Computed values

We ran MACE-MPA-0 (machine-learned potential) on chalcopyrite copper gallium diselenide [I-42d, No. 122] (+1% strain along [110], no Poisson relaxation) and found that its lowest optical phonon at the zone centre (negative if imaginary) is 64.66 cm⁻¹.

We ran vdW-DF on trigonal Al2NAs [P3m1, No. 156] and found that its volume is 17.1 Å³/atom.

When monoclinic PbGe9 [C2, No. 5] is calculated with PW91, the density of states at the Fermi level is 0.358 states/eV per atom.

We ran PET-OMAD-S (machine-learned potential) on orthorhombic CaBaPI [Pmm2, No. 25] and found that its lowest optical phonon at the zone centre (negative if imaginary) is 19.64 cm⁻¹.

When orthorhombic Al2GaN3 [Cmc21, No. 36] (lattice fixed to that of InAl2N3) is calculated with PBE, the mean distance to the nearest neighbour is 1.977 Å and the mean distance from the Ga site to its 4 nearest neighbours is 2.044 Å.

In the lab, YTaO4 (C2/c) shows a formation enthalpy of -2067 kJ/mol (powder, 298 K, oxide melt solution calorimetry). When M-type yttrium tantalate is calculated with LDA (remark: doubtful: it includes the strain energy of another functional's geometry), the formation energy is -3.76 eV/atom.

When monoclinic Cr9K2O19 [C2/m, No. 12] is calculated with PBE+U, the magnetic moment is 0.60 μB/atom.

When tetragonal Fe3Mn [P4/mmm, No. 123] (-2% equibiaxial strain in (110)) is calculated with PBE, the magnetic moment is 1.85 μB/atom.

When Co2NiSi6 [P-3m1] (+2.4% biaxial strain in the (11-20) plane) is calculated with r2SCAN, the density of states within about 0.2 eV of the Fermi level is 0.225 states/eV per atom.

We ran r2SCAN on a sheet of PtZrTiS6 and found that its electron affinity is 5.26 eV.

We ran PBE on rhombohedral TiRu2PbO6 [R3, No. 146] (remark: doubtful: it includes the strain energy of another functional's geometry) and found that its formation energy is -1.33 eV/atom.

We ran GFN1-xTB (tight binding) on trigonal Pt2TiSe6 [P-3m1, No. 164] and found that its density of states within about 0.2 eV of the Fermi level is 0.793 states/eV per atom.

When Be3HgO4 [I-42m] is calculated with r2SCAN, the volume is 9.0 Å³/atom.

We ran rev-vdW-DF2 on tetragonal ZnPtO2 [P4/nmm, No. 129] (-2.25% equibiaxial strain in (001)) (remark: doubtful) and found that its hole mass (harmonic mean over directions) is 0.376 m_e and its energy relative to the unstrained cell is 21.13 meV/atom.

We ran BLYP on tetragonal VNb2Ti2N5 [I4mm, No. 107] and found that its formation energy is -1.44 eV/atom.

When monoclinic Mn5Na8O10 [Cm, No. 8] is calculated with PBE+U, the lattice constant a is 8.825 Å, the lattice constant b is 14.06 Å, the lattice constant c is 5.754 Å and the β of the conventional cell is 112.6 °.